Computed values

Task: estimate the r²SCAN result for C14 Laves phase ScTc<sub>2</sub>.
Answer: α²F-weighted log-average phonon energy from r2SCAN 12.1 meV, clean-limit London penetration depth (r2SCAN) 73 nm, clean-limit coherence length 7 nm, r2SCAN superconducting gap anisotropy on the Fermi surface 48 % and λ⟨ω²⟩ (r2SCAN) 434 meV²

Q: What does Boltzmann equation in the hybrid HSE06 give for ZnGeN2 in I-42d (temperature: 300)?
A: The average lattice thermal conductivity at 300 K (HSE06) is 65.4 W/(m·K), the phonon thermal conductivity κ<sub>ph</sub> in the direction where it is lowest, from the Boltzmann equation with HSE06 at 300 K is 62.81 W/(m·K), the ratio of maximum to minimum directional lattice thermal conductivity at 300 K from the Boltzmann transport equation with HSE06 is 1.12, the HSE06 mean relative line width of the phonon modes at 300 K from the Peierls-Boltzmann equation is 0.64 % and the off-diagonal share of the lattice thermal conductivity at 300 K in an HSE06 BTE calculation is 0.46 %.

Task: estimate the r²SCAN result for Ru2ZrGe in Fm-3m.
Answer: formation energy per atom -0.66 eV per atom

Task: estimate the r²SCAN result for PaGe in C2/m (no spin).
Answer: calculated band gap 0.00 eV

Q: What does r²SCAN give for Na<sub>3</sub>LaTa<sub>4</sub>O<sub>12</sub> in Im-3?
A: The bulk resistivity at room temperature is 23.4 uOhm cm.

Q: What does r2SCAN+rVV10 give for Sb<sub>2</sub>Te<sub>3</sub> in Pnma?
A: The magnetic moment is 0.00 Bohr magnetons per atom.

Q: What does r²SCAN give for Pd2GaVO4 in R-3m?
A: The solar absorptance of a flat surface is 60 %, the visible light transmission (VLT) at 10 nm film thickness is 59 %, the localized surface plasmon resonance quality factor −ε<sub>1</sub>/ε<sub>2</sub> at 633 nm is 0.00, the reflectance at 633 nm is 30 %, the average interband ε<sub>2</sub> from 800 to 2500 nm is 12.6 and the spectrally averaged (700–1350 nm) volume-normalised absorption of a small nanosphere in water is 12.9 μm² per μm³.

Q: What does r²SCAN give for BeAlSiO<sub>3</sub>N in P6<sub>3</sub>/m?
A: The magnetic moment is 0.00 Bohr magnetons per atom.

Q: What does HSE give for AuAlSi<sub>2</sub>As<sub>4</sub> in I-4?
A: The calculated minimum direct band gap is 1.22 eV.

Q: What does r2SCAN+U give for PbCu2O4 in I41/a?
A: The cell volume per atom is 10.9 Å³ per atom.

Q: What does r2SCAN+D4 give for Nb<sub>3</sub>TeBr<sub>3</sub>Cl<sub>4</sub> in P3m1?
A: The cell volume per atom is 26.6 Å³ per atom.

Task: estimate the r²SCAN result for SiO<sub>2</sub> in Fddd.
Answer: highest Γ-point phonon frequency without LO–TO splitting 1246 cm-1, fraction of the full-spectrum IR intensity in the strongest line between 770 and 1250 cm⁻¹ 22 %, band strength A of the most intense infrared absorption within 770–1250 cm⁻¹ 549 km/mol per formula unit, total IR intensity per unit volume between 770 and 1250 cm⁻¹ 53.56 km/mol per Å³ and frequency of the strongest IR mode between 770 and 1250 cm⁻¹ 1078 cm-1
In the lab, SiO2 (rutile (stishovite), P42/mnm) shows a highest zone-centre phonon of 967 cm⁻¹ (Raman scattering).